Calculated properties

We ran SevenNet-l3i5 (machine-learned potential) on tetragonal CuAgIn$_2$Cl$_8$ [P-4, no. 81] (remark: doubtful: it relaxed to a cell whose proportions differ from the given one's by over 8%) and found that its E$_{form}$ is -0.9 eV atom⁻¹.
When hexagonal PbTaS$_2$ [P6$_3$/mmc, no. 194] is calculated with AM05, the computed energy gap is 0.0 eV. Experiment gives PbTaS2 (P63/mmc) a band gap of 0 eV (a metal, no gap).
We ran DFT-r2SCAN on SrPbTi2O6 [P4/mmm] (-3% biaxial strain in the (001) plane) (remark: doubtful) and found that its average electron effective mass is 0.67 mₑ.
When a sheet of Ga6Se5S is calculated with DFT-PBEsol (remark: doubtful), the computed energy gap is 2.2 eV.
We ran GW (G0W0 from PBE) on HfTiZr2O8 [I-42m] and found that its computed energy gap is 5.4 eV.
We ran DFT-PBEsol on monoclinic NiPtGe [Pm, no. 6] (uniaxial strain ε = +2% along [001]) and found that its V/N is 14 Å³/atom.
We ran DFT-HSE06 on trigonal ordered Sn$_{0.75}$Ge$_{0.25}$S$_{0.5}$Se$_{1.5}$ [P-3m1, no. 164] and found that its computed direct band gap is 1.080 eV.
We ran SCAN on a sheet of InGaSeTe (+1.2% biaxial strain in its plane) and found that its hole effective mass (harmonic mean over directions) is 0.213 mₑ.
When monoclinic ordered GaP$_{0.625}$As$_{0.375}$ [Pm, no. 6] is calculated with DFT-PBE, the hole effective mass (harmonic mean over directions) is 0.166 mₑ.
We ran PBE+D3(BJ) on hexagonal ordered AlSe$_{0.5}$S$_{0.5}$ [P-6m2, no. 187] (-3.6% (0001) biaxial strain) and found that its lattice parameter a is 3.506 angstrom, its c-axis length is 16.26 angstrom, its crystal density is 3.165 g/cm3, its average nearest-neighbour interatomic distance is 2.346 angstrom, its smallest first-neighbour distance of sulfur is 2.299 angstrom and its longest S–X distance (X = first-shell neighbor) is 2.299 angstrom.
We ran DFT-r2SCAN on tetragonal TaBiO$_4$ [I4$_1$/amd, no. 141] (remark: doubtful: it includes the strain energy of another functional's geometry) and found that its energy difference ΔE with respect to the Cmmm phase is -1.11 meV atom⁻¹.
We ran DFT-r2SCAN on a sheet of HfTiS2Se2 and found that its ionization potential (IP) is 5.9 eV.
We ran GLLB-SC on GeSiN2O [Cm] and found that its computed energy gap is 5.9 eV.
We ran PBE+D3(BJ) on AgH4BiO4 [P2/m] and found that its lattice parameter a is 4.587 angstrom, its b-axis length is 3.761 angstrom, its c-axis length is 6.493 angstrom, its crystal density is 5.708 g/cm3, its average nearest-neighbour interatomic distance is 1.267 angstrom and its lattice angle β of the conventional cell is 91.69 degrees.
We ran DFT-PBE on TaAl [Pm-3m] and found that its V/N is 17 Å³/atom.
When tetragonal Ti$_2$LaNaO$_6$ [I-42m, no. 121] is calculated with SevenNet-0 (machine-learned potential), the lowest optical phonon frequency at Γ (imaginary shown as negative) is -103.9 1/cm.
We ran HSE06@PBE on AlB5N6 [R32] and found that its computed energy gap is 5.2 eV.
When TaNb2N3 [P-6m2] is calculated with AM05 (remark: doubtful: it includes the strain energy of another functional's geometry), the E$_{form}$ is -1.5 eV atom⁻¹.
We ran PBE+D3(BJ) on CdCl2 [R-3m] (+1% biaxial strain in the (0001) plane) and found that its lattice parameter a is 3.903 angstrom, its c-axis length is 17.39 angstrom, its crystal density is 3.981 g/cm3, its average nearest-neighbour interatomic distance is 2.665 angstrom, its smallest first-neighbour distance of cadmium is 2.665 angstrom and its longest Cd–X distance (X = first-shell neighbor) is 2.665 angstrom. When unstrained CdCl2 (C19, R-3m) is measured, a = 3.86, c = 17.5 Å. When unstrained CdCl2 (hexagonal, R-3m) is measured, the density is 4.05 g/cm³.
We ran DFT-PBE on an atomically thin sheet of GeO (lattice parameters set to NiO values) and found that its electron affinity (EA) is 3.3 eV.
When TiAgAl2 [Fm-3m] is calculated with DFT-PBE, the V/N is 16 Å³/atom.
When trigonal NiMn$_2$S$_2$Se [P3m1, no. 156] (-1% (11-20) biaxial strain) is calculated with DFT-PBEsol (remark: doubtful), the strain component in the direction normal to (11-20) is 0.710 %.
When rhombohedral BiAuPI [R3m, no. 160] is calculated with DFT-HSE06, the computed energy gap is 0.0 eV.
We ran SevenNet-l3i5+D3(BJ) (machine-learned potential) on wurtzite AlN [P6$_3$mc, no. 186] and found that its V/N is 10 Å³/atom. Measurements on it find a volume of 10.43 Å³/atom (diffraction).